compound & symmetry & system & theory & remark & result & lab value \\
\hline
HgZn2SSe2 & I-4m2 & (100) surface, 8.0 Å film & AM05 & - & EA 4.0 eV & - \\
tetragonal Sr$_3$Ga$_2$O$_6$ & #139 & - & GGA-PBEsol & - & frequency of the lowest Γ-point optical mode (negative values denote imaginary frequencies) 84.53 cm-1; average high-frequency dielectric constant 4.211; directionally averaged long-wavelength refractive index 2.052 & - \\
tetragonal LaAuCuGa$_2$ (110) & #129 & 6.5 Å film & optB88-vdW & - & E$_{vac}$ − E$_F$ 3.6 eV & - \\
orthorhombic AgCuIn$_4$ & #66 & neutral In vacancy ($\mathrm{V_{In}}$) (site 2 of 2), 36-atom cell, from the pure elements & r²SCAN+SOC & - & E$_f$ 0.6 eV & - \\
LaZn2GaGe & Imm2 & (010) surface, 8.6 Å film & GGA-PBEsol & - & E$_{vac}$ − E$_F$ 3.9 eV & - \\
trigonal Ni$_3$Cu$_2$Al & #147 & neutral H at an interstitial site ($\mathrm{H_{i}}$), 36-atom cell & HSE & - & DOS within ~0.4 eV of E$_F$ 0.383 states/eV per atom & - \\
monoclinic In$_2$Al$_2$Se$_3$Te & #6 & - & HSE06+D3(BJ) & - & E$_f$ -0.6 eV atom⁻¹ & - \\
anatase-type ZrO$_2$ (110) & - & 7.1 Å film & DFT-LDA & - & computed min. direct gap 3.147 eV & bulk ZrO2 (monoclinic, P21/c): smallest direct gap 5.3 eV (electron energy loss spectroscopy) \\
orthorhombic FrLi$_2$As (010) & #59 & 14.1 Å film & r²SCAN+D3(BJ)+SOC & - & ionisation energy 2.7 eV & - \\
stannite Cu$_2$ZnSiTe$_4$ & - & vanadium at the Zn position, 1 in 5 & GGA-PBEsol & - & total spin magnetic moment of the cell 3 μ_B; largest on-site spin moment 2.393 μ_B & - \\
orthorhombic CaYZn$_{10}$ & #47 & neutral native Ca interstitial ($\mathrm{Ca_{i}}$), 24-atom cell & r²SCAN & - & DOS within ~0.4 eV of E$_F$ 0.253 states/eV per atom & - \\
CsVSe2 & C2/c & (001) surface, 10.6 Å film & HSE & doubtful: this k-mesh is coarse for a metal & EA 3.3 eV & - \\
orthorhombic Tl$_2$PdClBr$_3$ (010) & #38 & 15.2 Å film & HISS & - & computed min. direct gap 2.723 eV & - \\
rhombohedral Mg$_2$ScBiO$_6$ & #146 & Sb at the Bi position ($\mathrm{Sb_{Bi}}$), 1 in 4 & HSE & - & computed widest DOS gap near the Fermi level E$_F$ 3.704 eV; computed ε(lowest unoccupied) − ε(highest occupied) 3.704 eV & - \\
orthorhombic RaBiO$_2$I & #63 & Te at the I position ($\mathrm{Te_{I}}$), 1 in 8 & SOGGA & doubtful: it includes the strain energy of another functional's geometry & substitutional energy 2.6 eV & - \\
cubic SrAu$_4$Sb & #216 & neutral Sr-on-Sb antisite ($\mathrm{Sr_{Sb}}$), 24-atom cell, from the pure elements & OFR2 & doubtful: it includes the strain energy of another functional's geometry & E$_f$ -1.9 eV & - \\